Simulation summary

* klockmannite CuSe: LAK formation energy -0.23 eV per atom [experiment: formation enthalpy -39.5 kJ/mol (298 K)]
* Fe2B2O5 (P-1): r²SCAN+D4 spin moment of Fe 3.38 μB
* alpha-CoI2 (P-3m1): LAK theoretical band gap 1.47 eV
* perovskite RbCoF3: MS2 formation energy -2.35 eV per atom
* Mn3Al2Si3O12 (Ia-3d): optB88-vdW lattice constant a 11.682 Å [experiment: a = 11.62 Å (291.9 K, X-ray powder diffraction at 18.7 °C)]
* calcite-type FeBO3 (R-3c): revTPSS lattice constant a 4.639 Å, lattice constant c 14.455 Å [experiment: a = 4.626, c = 14.493 Å (rhombohedral calcite structure, single crystal)]
* Pd3P2S8 (P-3m1): PBEsol volume 23.3 Å³ per atom [experiment: volume 22.54 Å³/atom (diffraction)]
* pyrite CoS2: PBE0 net magnetic moment 0.33 μB per atom [experiment: saturation moment per atom 0.293 μB (pyrite)]
* L21 Ni2ZrSn: r²SCAN+D3 longitudinal speed of sound 5.22 km/s, transverse speed of sound 2.53 km/s, Debye temperature 338 K [experiment: Debye temperature 318 K (Heusler)]
* Na6Si3OS8 (P21/c): HSE06+D3 theoretical band gap 4.86 eV [experiment: Na6Si3OS8 (monoclinic): band gap 3.57 eV]
* A15 Cr3Si: revPBE volume 11.7 Å³ per atom [experiment: volume 11.81 Å³/atom (diffraction)]
* CuNb3O8 (P21/c): LAK volume 12.0 Å³ per atom [experiment: volume 11.67 Å³/atom (diffraction)]
* defect chalcopyrite CdIn2Te4 (I-4), on the r2SCAN+rVV10 structure: G0W0@r²SCAN theoretical least direct gap 1.87 eV [experiment: smallest direct gap 1.25 eV]
* B2 CoAl: r²SCAN (remark: in its own antiferromagnetic order) net magnetic moment 0.00 μB per atom
* Li2WO4 (R-3): LAK volume 13.5 Å³ per atom [experiment: volume 13.61 Å³/atom (diffraction)]
* Bi4GeTe7 (P-3m1): HSE06 volume 34.7 Å³ per atom
* BiMn2O5 (Pbam): r²SCAN isotropic shear modulus 74.8 GPa, isotropic Young's modulus 192 GPa, isotropic Poisson's ratio 0.285, elastic constant C11 166 GPa, elastic constant C12 109 GPa, elastic constant C13 89.0 GPa
* InSb2S4Cl (C2/m): r²SCAN theoretical least direct gap 1.85 eV [experiment: band gap 1.8 eV (UV-vis diffuse reflectance)]
* 1T-GeI2: revTPSS (remark: it relaxed far from the starting structure) theoretical least direct gap 2.60 eV [experiment: band gap 2.59 eV (optical measurement)]
* Cr3Si-type Mo3Al: revPBE volume 15.5 Å³ per atom
* AgSbO3 (Fd-3m): r²SCANh lattice constant a 10.255 Å [experiment: a = 10.25 Å]
* rock-salt RbF (Fm-3m): PBE volume 23.7 Å³ per atom [experiment: volume 22.43 Å³/atom (diffraction)]
* orthorhombic BaSi2O5: r²SCAN (remark: of the electrons alone, at long wavelengths) refractive index 1.62, birefringence 0.0281 [experiment: refractive index 1.617 (sanbornite (β, orthorhombic), at 589 nm, single value for biaxial crystal)]
* Ca4GdO(BO3)3 (Cm): r²SCANh elastic constant C33 170 GPa, elastic constant C44 29.8 GPa, elastic constant C66 53.9 GPa
* DyFeO3 orthoferrite: PBE0 (remark: in its own antiferromagnetic order; 4f moments left out) net magnetic moment 0.00 μB per atom
* ZrMo2 Laves phase: BLYP elastic constant C33 224 GPa, elastic constant C44 52.5 GPa, elastic constant C66 52.5 GPa
* Cs5P5Se12 (P-4): AM05 theoretical band gap 1.56 eV [experiment: optical gap 2.17 eV (approximate, absorption edge)]
* K2Mn(SO4)2·2H2O (P-1), on the r2SCAN+U structure: B3LYP theoretical band gap 5.96 eV
* BaSn2S5 (Pccn): MS2 volume 26.1 Å³ per atom [experiment: volume 25.21 Å³/atom (293 K, diffraction)]
* scheelite-type BaMoO4 (I41/a), on the r2SCAN structure: AFQMC (remark: in a supercell of 12 atoms, carried to the infinite crystal by the RPA) volume 16.6 Å³ per atom [experiment: volume 16.67 Å³/atom (298 K, diffraction)]
* InI (Cmcm), on the r2SCAN+rVV10 structure: HSE06 theoretical least direct gap 1.60 eV
* Cd4P2I3 (Pbca): vdW-DF3-opt2 volume 28.8 Å³ per atom [experiment: volume 28.83 Å³/atom (diffraction)]